DFT (r2SCAN) run on CaSn₃O₇ (#2) finished: volume = 12.8 A^3/atom
hybrid DFT (HSE06) run on KGdN₂H₂ (#166) finished: volume = 13.3 A^3/atom
DFT (r2SCAN) run on Ba₂HfNb₄O₉ (#123) finished: volume = 13.6 A^3/atom
DFT (r2SCAN) run on Mg15Ti16RuO48 (R3) finished: volume = 10.2 A^3/atom
r2SCAN+rVV10 run on Tl2Zr4Te5 (P63/mmc), no spin finished: volume = 26.5 A^3/atom
DFT (r2SCAN) run on Hf₂ZrO₆ (#14) finished: volume = 11.6 A^3/atom
DFT (r2SCAN) run on LiMgOF (#123) finished: volume = 8.8 A^3/atom
DFT (r2SCAN) run on CoNi₃H₄ (#221) finished: volume = 6.4 A^3/atom
HSEsol run on Cd₁₂Zn₄OTe₁₅ (#160) finished: volume = 30.8 A^3/atom
DFT (r2SCAN) run on Sr₃U₂N₆ (#12) finished: volume = 17.3 A^3/atom
DFT (r2SCAN) run on Sc₅Hf₂Cd₂B₁₂ (#164) finished: volume = 11.7 A^3/atom
DFT (r2SCAN) run on Hf₈Zr₈Hg₈C₁₂O (#156), spin-unpolarized finished: volume = 15.8 A^3/atom
hybrid DFT (HSE06) run on Zr₂SnO₆ (#136) finished: volume = 12.5 A^3/atom
DFT (r2SCAN) run on Ti2NbB4 (Imm2) finished: volume = 9.9 A^3/atom
DFT (r2SCAN) run on CoSb₂ (#18) finished: volume = 20.1 A^3/atom
r2SCAN+rVV10 run on Tl₂Pd₃Se₄ (#69) finished: volume = 23.8 A^3/atom
DFT (r2SCAN) run on LiFe₂Al (#139) finished: volume = 12.4 A^3/atom
r2SCAN+rVV10 run on SrCa(O2)2 (I41/amd) finished: volume = 12.8 A^3/atom
DFT (r2SCAN) run on Ac2CdO4 (Pbca) finished: volume = 17.5 A^3/atom
hybrid DFT (HSE06) run on Y₁₃HfGe₇Se₇ (#2) finished: volume = 24.3 A^3/atom
r2SCAN+U run on Ba₂CoUO₆ (#225) finished: volume = 14.8 A^3/atom
DFT (r2SCAN) run on Ni₃Ge₂ (#193) finished: volume = 12.6 A^3/atom
DFT (r2SCAN) run on Ca₅Sb₃ (#193) finished: volume = 31.0 A^3/atom [expt.: volume 31.02 Å³/atom (diffraction)]
DFT (r2SCAN) run on Ti₅Re₄ (#164) finished: volume = 15.4 A^3/atom
r2SCANh run on In₁₂Ga₁₁Ge₂P₂₃ (#25) finished: volume = 22.9 A^3/atom
r2SCAN+U run on NaLiCa2Mn2V4(PO4)6 (P1) finished: volume = 11.3 A^3/atom
r2SCAN+rVV10 run on (CS₂)(S₁₂) (#166) finished: volume = 25.4 A^3/atom [expt.: volume 25.30 Å³/atom (diffraction)]
DFT (r2SCAN) run on Li₅CoN₃ (#44) finished: volume = 8.9 A^3/atom
DFT (r2SCAN) run on Y₂IrO₆ (#136) finished: volume = 13.5 A^3/atom
DFT (r2SCAN) run on La₃Y₂Al₃O₁₂ (#230) finished: volume = 13.7 A^3/atom
DFT (r2SCAN) run on Hf₂₆N₃₅ (#12) finished: volume = 13.0 A^3/atom
hybrid DFT (HSE06) run on Tl3InO6 (Ibca) finished: volume = 14.2 A^3/atom